Q: What does HSE06@PBE give for SnGeO4 in Cmmm (+1.6% uniaxial strain along [100], other dimensions held)?
A: The calculated minimum direct band gap is 2.142 eV.

Task: estimate the HSE06@PBE result for a sheet of indium(II) selenide (+3% biaxial strain in its plane).
Answer: calculated minimum direct band gap 2.584 eV

Task: estimate the PBE result for monoclinic HfZr2O6 in #5 (+1.2% uniaxial strain along [100]).
Answer: calculated minimum direct band gap 4.644 eV

Task: estimate the GW (G0W0@PBE) result for cubic TaRuSb in #216.
Answer: calculated minimum direct band gap 1.912 eV

Task: estimate the GW (G0W0@PBE) result for CuPt-ordered InAlP2 in R3m.
Answer: calculated minimum direct band gap 2.376 eV
Measurements on In0.5Al0.5P (zincblende random alloy, F-43m) find a smallest direct gap of 2.6 eV (film, low-temperature optical absorption).

Task: estimate the GW (G0W0@PBEsol) result for monoclinic Sn2S3Se in #6.
Answer: calculated minimum direct band gap 1.675 eV

Q: What does HSE06@PBE give for rhombohedral InGaAl2O6 in #146 (-1.5% uniaxial strain along [11-20])?
A: The calculated minimum direct band gap is 4.532 eV.

Q: What does GW (G0W0@PBE) give for B1 strontium monotelluride (+2% uniaxial strain along [111])?
A: The calculated minimum direct band gap is 3.639 eV.
When unstrained SrTe (Fm-3m) is measured, the smallest direct gap is 3.6 eV (optical spectroscopy).

Task: estimate the HSE06 result for orthorhombic thorium(IV) selenide in #62.
Answer: calculated minimum direct band gap 1.347 eV

Task: estimate the PBEsol result for NiCO3 in R-3c.
Answer: calculated minimum direct band gap 1.498 eV

Task: estimate the HSE06@PBE result for orthorhombic bismuth selenide bromide in #62 (-1.6% uniaxial strain along [100]).
Answer: calculated minimum direct band gap 2.335 eV
In the lab, BiSeBr (Pnma) shows a smallest direct gap of 1.54 eV (film, room-temperature photoluminescence peak).

Q: What does HSE06 give for hexagonal AlBN2 in #187?
A: The calculated minimum direct band gap is 3.671 eV.

Task: estimate the PBEsol result for tetragonal MgCdGe2P4 in #82 (-1.2% biaxial strain in the (001) plane).
Answer: calculated minimum direct band gap 1.425 eV

Q: What does HSE06@PBE give for tetragonal RbKCd2F6 in #123 (on the lattice of RbKHg2F6)?
A: The calculated minimum direct band gap is 6.415 eV.

Task: estimate the HSE03 result for rhombohedral Ge5Si9 in #160 (+1% biaxial strain in the (10-10) plane).
Answer: calculated minimum direct band gap 1.346 eV

Task: estimate the LDA result for cubic tin(IV) sulfide in #227.
Answer: calculated minimum direct band gap 1.077 eV
When SnS2 (P-3m1) is measured, the smallest direct gap is 2.88 eV (optical measurement).